Simulation summary

cubic BaSnO3 [Pm-3m] / r2SCAN / calculated lowest direct band-gap energy E_dir 2.041 eV; vs measured: smallest direct gap = 3.57 eV (cubic perovskite, single crystal, 300 K, STEM-EELS)
Ba2PbTiO6 [Fm-3m] / r2SCAN+rVV10 / E_f -2.74 eV atom⁻¹
CrHf4NbN6 [P-3m1], +1.2% uniaxial strain along [0001] / HSEsol / net magnetic moment μ 0.17 Bohr magnetons per atom
MoWB8 [C2/m] / rev-vdW-DF2 (remark: doubtful: it includes the strain energy of another functional's geometry) / E_f -0.15 eV atom⁻¹
InAlP2 [P-4m2], (001)-plane biaxial strain: -0.5% / B3PW91 / calculated lowest direct band-gap energy E_dir 2.810 eV; vs measured: Al0.5In0.5P (alloy, F-43m): smallest direct gap = 2.61 eV (film, 6e+17 carriers per cm³, p-type cladding layer in laser structure, photoreflectance)
ZrTiGe2Si2 [C2], +2% biaxial strain in the (001) plane / r2SCAN / cell volume per atom 16.7 Å^3/atom
ScLuO3 [P3m1], (0001)-plane biaxial strain: +3.6% / SevenNet-0 (machine-learned potential) / strain-induced change in total energy 24.23 meV/atom / mean in-plane normal stress in the tension-positive convention 8.642 GPa
Zr4MoN5 [R-3m] / PBEsol / calculated E_g 0.00 eV
ZrCrN2 [P-3m1] / MACE-MPA-0 (machine-learned potential) (remark: not the ground state) / elastic constant C44 79.00 GPa
LaCrO3 [Pnma], (001)-layered antiferromagnetic order / PBE+U / calculated E_g 2.29 eV; vs measured: LaCrO3 (Pnma): band gap = 3.21 eV (powder)
Ge-I / GFN1-xTB (tight binding) (remark: without LO-TO splitting) / maximum zone-center phonon frequency (no LO-TO splitting) 228 cm⁻¹; vs measured: highest zone-centre phonon = 300 cm⁻¹ (at room temperature, by Raman spectroscopy, on intrinsic Ge)
BaZn2P2 [I4/mmm] / PW91 (remark: doubtful) / near-Fermi-level density of states (DOS, window half-width ≈ 0.2 eV) 0.035 states/eV per atom
Sc5In2N7 [R-3m] / LDA / calculated lowest direct band-gap energy E_dir 1.399 eV
YPtBi [F-43m], +1% uniaxial strain along [111] / PET-MAD-S 1.6+D3(BJ) (machine-learned potential) (remark: without LO-TO splitting) / maximum zone-center phonon frequency (no LO-TO splitting) 162 cm⁻¹
SnCO4 [P4/nbm] / LDA / cell volume per atom 8.3 Å^3/atom
Na2Co2C3O9 [Amm2] / PBE+U / unit-cell parameter a 5.011 angstrom / b-axis lattice constant 10.41 angstrom / c 8.287 angstrom
o-LiMnO2, (010)-plane biaxial strain: +1.5% / LAK / largest on-site spin moment 3.629 μB; vs measured: LiMnO2 (Pmmn): ordered moment = 3.69 μB (for Mn, at 11 K, by neutron diffraction, on a powder)
SnHfN2 [Ima2] / PET-OMAD-S (machine-learned potential) (remark: without LO-TO splitting) / maximum zone-center phonon frequency (no LO-TO splitting) 780 cm⁻¹
erniggliite (Tl2As2SnS6), (0001)-plane biaxial strain: +1.2% / GLLB-SC / electron effective mass 0.40 m_e
BaSr3F8 [C2/m] / PET-MAD-S 1.6 (machine-learned potential) / cell volume per atom 17.1 Å^3/atom
RuCoIrSi6 [Imm2] / LAK / near-Fermi-level density of states (DOS, window half-width ≈ 0.2 eV) 0.304 states/eV per atom
WMoS2Se2 [P3m1], -1% [11-20] uniaxial strain / PBE+D3(BJ) / mean transverse strain ε_trans 0.171 %
RuFe2Pt [P4/mmm], (001)-plane biaxial strain: +0.5% / PBEsol / strain perpendicular to the (001) plane -0.592 %
AgBiPI [Pm], P = 1.5 GPa / LDA / cell volume per atom 24.9 Å^3/atom
HfTiZr2Se8 [C222] / PBE / density 5.498 g/cm3 / mean distance to the closest neighbouring atom 2.609 angstrom / unit-cell parameter a 7.476 angstrom / b-axis lattice constant 11.25 angstrom / c 7.477 angstrom / average distance from the Se site to its 3 nearest neighbors 2.645 angstrom
InGa5P6 [Cm] / HSE06@PBE / calculated lowest direct band-gap energy E_dir 2.148 eV
Hf2ZrS6 [C2/m], +1% biaxial strain in the (001) plane / PBE+D3(BJ) / unit-cell parameter a 18.94 angstrom / b-axis lattice constant 3.648 angstrom / c 5.719 angstrom / density 5.384 g/cm3 / mean distance to the closest neighbouring atom 2.545 angstrom / minimum first-shell distance around Hf 2.541 angstrom
K4HF3 [P4/mmm] / PBEsol / lowest zone-center optical phonon frequency (negative if imaginary) 61.51 cm⁻¹
CaZn5 [P6/mmm] / PBEsol / E_f -0.23 eV atom⁻¹; vs measured: formation enthalpy = -0.239 eV/atom (hexagonal, 298 K)
ZrMoN2 [R-3m] / PET-OMAD-S (machine-learned potential) / lowest zone-center optical phonon frequency (negative if imaginary) 161.6 cm⁻¹
MgZnO2 [Cm], P = 6 GPa / PBEsol / calculated lowest direct band-gap energy E_dir 1.991 eV; vs measured: MgZnO2 (alloy, P63mc): band gap = 4.5 eV (film)
Sn2WSiO8 [R3m] / HSE06@PBE / calculated lowest direct band-gap energy E_dir 3.370 eV